Computed values

With PBE0, we obtain for ZnHgSe2 (P3m1) a computed smallest direct gap of 1.216 eV.
Calculations on TaSnSe2 (P-6m2) with MACE-MPA-0 (machine-learned potential) yield a volume of 24.1 Å³ per atom.
As measured, YAlO3 (P63/mmc) has a volume of 12.34 Å³/atom (diffraction). Calculations on YAlO3 (yttrium orthoaluminate) (R-3) with r2SCAN yield a volume of 11.3 Å³ per atom.
With vdW-DF-cx, we obtain for 1T-titanium disulfide (+2.25% shear strain between [11-20] and [1-100]) a lowest optical phonon at the zone centre (negative if imaginary) of 155.0 cm⁻¹.
With PBEsol, we obtain for tetragonal perovskite SRO (I4/mcm) (+1% uniaxial strain along [001]) a lowest optical phonon at the zone centre (negative if imaginary) of -61.66 cm⁻¹.
With r2SCAN+D3(BJ)-ATM, we obtain for CaSb2S3O (Cm) (on the lattice of CaIn2S3O) a computed smallest direct gap of 1.131 eV.
Calculations on SrMgAsH (P3m1) with LDA (remark: doubtful: it relaxed to a cell whose proportions differ from the given one's by over 8%) yield a computed band gap of 1.10 eV.
With BEEF-vdW, we obtain for Sn5Ge2Pb3 (Imm2) a density of states within about 0.2 eV of the Fermi level of 0.238 states/eV per atom.
With HSEsol, we obtain for Nb2WMo4 (R3m) a density of states within about 0.2 eV of the Fermi level of 0.372 states/eV per atom.
Calculations on BaMg2AgSi (I4mm) with SOGGA yield a density of states within about 0.2 eV of the Fermi level of 0.434 states/eV per atom.
Calculations on As3GaN4 (P-4m2) with r2SCAN yield a volume of 13.9 Å³ per atom.
Calculations on In3Ga2AsP4 (R3m) with r2SCAN yield a hole mass (harmonic mean over directions) of 0.187 m_e.
With r2SCAN, we obtain for Mg2Zn3S4Te (R3m) a hole mass (harmonic mean over directions) of 0.425 m_e.
Calculations on Al4Nb7Mo (I4/mmm) with PBEsol (remark: without LO-TO splitting) yield a highest zone-center phonon of 320 cm⁻¹.
Calculations on SnPb2SiO8 (Immm) with r2SCAN yield a computed smallest direct gap of 0.355 eV.
With LDA, we obtain for Cd2MgSTe2 (I-4m2) (remark: without LO-TO splitting) a highest zone-center phonon of 299 cm⁻¹.